{"formula": "MgPd5As", "sg": "P4/mmm", "xc": "DFT (r2SCAN)", "volume [Å³/atom]": 15.7}
{"formula": "Ba2AuO2Cl", "sg": "R-3m", "case": "-1% biaxial strain in the (11-20) plane", "xc": "DFT (r2SCAN)", "volume [Å³/atom]": 25.8}
{"formula": "hexagonal SrPtGa", "sg": "P6₃/mmc", "xc": "MS2", "volume [Å³/atom]": 23.9}
{"formula": "monoclinic MgBe₂SeS₂", "sg": "Cc", "xc": "PET-OMat-S (machine-learned potential)", "volume [Å³/atom]": 18.1}
{"formula": "triclinic ZrWSn₂Se₄S₄", "sg": "P1̄", "xc": "DFT (PBEsol)", "volume [Å³/atom]": 24.0}
{"formula": "Y4Si3Ge", "sg": "Cm", "xc": "DFT (PBEsol)", "volume [Å³/atom]": 21.3}
{"formula": "tetragonal TiSiC₂", "sg": "P4̄m2", "case": "+0.8% uniaxial strain parallel to [100]", "xc": "SCAN", "volume [Å³/atom]": 11.8}
{"formula": "cubic NbIrSn", "sg": "F4̄3m", "case": "biaxially strained by -0.8% in the (001) plane", "xc": "optB86b-vdW", "volume [Å³/atom]": 19.7}
{"formula": "orthorhombic ordered Ga₀.₇₅Al₀.₂₅As₀.₂₅Sb₀.₇₅", "sg": "Pmm2", "case": "biaxially strained by +1.2% in the (100) plane", "xc": "hybrid DFT (HSE06)", "volume [Å³/atom]": 27.9}
{"formula": "CsRbPbZn2S4", "sg": "Cm", "xc": "DFT (PBEsol)", "volume [Å³/atom]": 26.1}
{"formula": "hexagonal delafossite YCuO₂", "case": "biaxially strained by -1.6% in the (101̄0) plane", "xc": "PET-OMat-S (machine-learned potential)", "volume [Å³/atom]": 15.2}
{"formula": "cubic SnO", "sg": "P2₁3", "measured": "SnO (P4/nmm): volume = 17.48 Å³/atom (diffraction)", "xc": "vdW-DF-cx", "volume [Å³/atom]": 17.9}
{"formula": "trigonal NbSnPtS₆", "sg": "P3m1", "xc": "r2SCAN+D3(BJ)", "volume [Å³/atom]": 20.4}
{"formula": "rhombohedral CdInPSe", "sg": "R3m", "xc": "DFT (PBEsol)", "volume [Å³/atom]": 26.7}
{"formula": "trigonal ordered KSe₀.₇₅S₀.₂₅", "sg": "P3m1", "xc": "hybrid DFT (HSE06)", "volume [Å³/atom]": 33.8}
{"formula": "monoclinic MnCo₄Pd", "sg": "P2/m", "xc": "N12", "volume [Å³/atom]": 11.6}
{"formula": "tetragonal SrTiN₂", "sg": "I4̄2d", "xc": "optB88-vdW", "volume [Å³/atom]": 15.8}
{"formula": "LuSH", "sg": "P-6m2", "xc": "DFT (r2SCAN)", "volume [Å³/atom]": 14.0}
{"formula": "tetragonal AgAsF₄", "sg": "P4/mmm", "xc": "SevenNet-l3i5 (machine-learned potential)", "volume [Å³/atom]": 13.6}
{"formula": "PbGe7", "sg": "I-42m", "xc": "BEEF-vdW", "volume [Å³/atom]": 26.6}
{"formula": "monoclinic ordered AgAlS₀.₅Te₀.₅Se", "sg": "C2", "xc": "DFT (PBEsol)", "volume [Å³/atom]": 24.5}
{"formula": "NbS2", "sg": "Cm", "xc": "r2SCAN+D3(BJ)", "volume [Å³/atom]": 19.4}
{"formula": "MgTaIrZn", "sg": "F-43m", "xc": "optPBE-vdW", "volume [Å³/atom]": 16.0}
{"formula": "tetragonal NbRuMo₂", "sg": "P4/mmm", "xc": "DFT (PBEsol)", "volume [Å³/atom]": 15.3}
{"formula": "rhombohedral ordered MgHf₀.₅Ti₀.₅O₃", "sg": "R3", "case": "-1.5% uniaxial strain parallel to [0001]", "xc": "DFT (r2SCAN)", "volume [Å³/atom]": 10.7}
{"formula": "tetragonal Nb₈Ag", "sg": "I4/mmm", "case": "biaxially strained by -0.5% in the (001) plane", "xc": "PET-OMat-S (machine-learned potential)", "volume [Å³/atom]": 18.2}
{"formula": "HfTi2PtAu2Al3", "sg": "Amm2", "xc": "DFT (r2SCAN)", "volume [Å³/atom]": 17.0}
{"formula": "rhombohedral CaIn₂SnO₆", "sg": "R3", "xc": "DFT (r2SCAN)", "volume [Å³/atom]": 13.0}
{"formula": "Zr6Ti4MgAg", "sg": "I4/mmm", "xc": "r2SCAN+rVV10", "volume [Å³/atom]": 20.3}
{"formula": "CsCl-type CoSi", "case": "biaxially strained by -1.5% in the (001) plane", "xc": "PET-OMat-S (machine-learned potential)", "volume [Å³/atom]": 10.8}
{"formula": "trigonal AcCuSO₆", "sg": "P312", "xc": "DFT (r2SCAN)", "volume [Å³/atom]": 12.2}
{"formula": "AlN", "measured": "volume = 10.43 Å³/atom (diffraction)", "xc": "MEAM (force field)", "volume [Å³/atom]": 10.4}